Simulation summary

| Formula | Space group | Case | experiment | Method | Result |
|---|---|---|---|---|---|
| monoclinic TiSi2 | #15 | titanium-site niobium (NbTi), 1 out of 10 | - | DFT (r2SCAN) | a-axis length 3.527 Å; b-axis length 13.54 Å; lattice parameter c 3.574 Å; ⟨dNN⟩ (dopant site, 10-fold coordination) 2.690 Å; relative variation of the volume per atom 0.433 % |
| LiInI4O12 | - | iodine-site germanium (GeI) (site 2 of 2) in a sheet, 1 out of 8 | - | DFT (r2SCAN) | a-axis length 4.805 Å; b-axis length 6.391 Å; thickness excluding van der Waals radii 7.438 Å; ⟨dNN⟩ (dopant site, 3-fold coordination) 1.738 Å; relative change in area per atom -2.652 % |
| monoclinic TiSnPt2Se8 | #8 | - | - | HSE06+D3 | a-axis length 13.89 Å; b-axis length 3.681 Å; lattice parameter c 12.49 Å; crystallographic density Dx 6.992 g/cm³; average nearest-neighbour interatomic distance 2.522 Å; β angle of the conventional unit cell 117.9 ° |
| tetragonal RhPt | #141 | - | - | DFT (r2SCAN) | a-axis length 3.867 Å; lattice parameter c 7.756 Å |
| tetragonal Ti2Rh | #139 | titanium-site iron (FeTi), 1 out of 18 | - | DFT (r2SCAN) | a-axis length 3.040 Å; lattice parameter c 9.795 Å; ⟨dNN⟩ (dopant site, 14-fold coordination) 2.880 Å; relative variation of the volume per atom -0.793 % |
| Ga6P5As | P-4m2 | Se substituting for P (site 3 of 3), 1 in 20 | - | DFT (r2SCAN) | a-axis length 3.900 Å; lattice parameter c 16.40 Å; ⟨dNN⟩ (dopant site, 4-fold coordination) 2.531 Å; relative variation of the volume per atom 0.772 % |
| tetragonal TaTi4C5 | #87 | carbon-site silicon (SiC) (next to 2 Ta and 4 Ti), 1 out of 15 | - | DFT (r2SCAN) | a-axis length 6.962 Å; lattice parameter c 4.432 Å; ⟨dNN⟩ (dopant site, 6-fold coordination) 2.363 Å; relative variation of the volume per atom 3.785 % |
| CuHg2AlSe4 | I-4 | Cd substituting for Hg (site 1 of 2), 1 in 8 | - | DFT (r2SCAN) | a-axis length 5.913 Å; lattice parameter c 11.53 Å; ⟨dNN⟩ (dopant site, 4-fold coordination) 2.655 Å; relative variation of the volume per atom -0.122 % |
| TiRh4Al3 | P4/mmm | - | - | DFT (r2SCAN) | a-axis length 4.249 Å; lattice parameter c 6.031 Å |
| rhombohedral ordered Sn0.25Ge0.75Se0.75Te0.25 | #160 | tin-site antimony (SbSn), 1 out of 4 | - | DFT (r2SCAN) | a-axis length 4.050 Å; lattice parameter c 43.84 Å; ⟨dNN⟩ (dopant site, 3-fold coordination) 2.722 Å; relative variation of the volume per atom 0.183 % |
| tetragonal Li2CuSn2 | #141 | - | a = 4.426, c = 19.409 Å (single crystal, single-crystal X-ray diffraction) | DFT (r2SCAN) | a-axis length 4.421 Å; lattice parameter c 19.27 Å; crystallographic density Dx 5.551 g/cm³; average nearest-neighbour interatomic distance 2.635 Å; shortest interatomic distance d_min 2.624 Å |
| Zn2MnPN4 | Fmm2 | - | - | DFT (r2SCAN) | a-axis length 6.326 Å; b-axis length 6.327 Å; lattice parameter c 8.536 Å |